* LaLuCu2O2Se2 (P4mm): r2SCAN effective mass of electrons 0.26 mₑ
* Mg5STe4 (I-4m2): LAK formation enthalpy -1.08 eV per atom
* Be3MgSeTe3 (R3m), ε_[0001] = -1.6%, uniaxial: r2SCAN strain energy 2.205 meV atom⁻¹, uniaxial stress σ (positive in tension) -1.861 GPa
* CaCu5-type SrPt5: WC density of states within about 0.2 eV of the Fermi energy 0.610 states/eV per atom
* Ag2ZnSiS2Se2 (C2): HSE06 computed lowest direct band-gap energy E_dir 1.953 eV
* PbBr2 (Fm-3m): r2SCAN crystal density 6.094 g/cm³, mean nearest-neighbor separation 3.191 angstrom, a-axis lattice constant 7.368 angstrom, average Pb-site bond length (8 nearest neighbors) 3.191 angstrom [lab value: PbBr2 (orthorhombic, Pnma): density = 6.69 g/cm³ (298 K)]
* CsPbIrH6 (P3m1): optB88-vdW average volume per atom 15.6 A^3/atom
* hafnon (HfSiO4), +4.5% shear deformation between [110] and [001]: PBEsol (remark: without LO-TO splitting) highest phonon wavenumber at q = 0 (without LO–TO splitting) 1020 cm⁻¹ [lab value: unstrained HfSiO4 (I41/amd): highest zone-centre phonon = 1022 cm⁻¹ (powder, Raman spectroscopy)]